{"compound": "ordered Cs0.5Rb0.5VAs2", "space_group": "F-43m, #216", "method": "HSE06", "calculated E_g [eV]": 0.00}
{"compound": "Al2 N3 Sc1", "space_group": "P-6m2, #187", "system": "+0.75% [1-100] uniaxial strain", "method": "DSH", "calculated E_g [eV]": 4.04}
{"compound": "Al6 As1 N2 P2 Sb1", "space_group": "P1, #1", "method": "r²SCAN", "atomic volume [Å3/atom]": 17.9}
{"compound": "Bi4 Cd1 Ga4 S1", "space_group": "R3m, #160", "method": "HISS", "calculated E_g [eV]": 0.00}
{"compound": "tetragonal SrRuO3", "space_group": "I4/mcm, #140", "system": "+0.5% (110) biaxial strain", "experiment": "unstrained SrRuO3 (Pnma): volume 12.08 Å³/atom (diffraction)", "method": "HSE06", "atomic volume [Å3/atom]": 12.0}
{"compound": "Br5 Cs2 Mo1 O1", "space_group": "I4mm, #107", "system": "-3% (001) biaxial strain", "method": "PBEsol+SOC", "maximum local spin moment [μB]": 0.793, "maximum on-site orbital magnetic moment (absolute value) [μB]": 0.024}
{"compound": "P1 S3 Zn1", "space_group": "C2/m, #12", "method": "PET-MAD-S 1.6+D3(BJ) (machine-learned potential)", "lowest optical-branch frequency at the BZ center (negative for an imaginary mode) [cm^-1]": 60.71}
{"compound": "ordered SnS1.5Se0.5", "space_group": "P-3m1, #164", "method": "r²SCAN", "remark": "doubtful: it includes the strain energy of another functional's geometry", "heat of formation [eV per atom]": -0.49}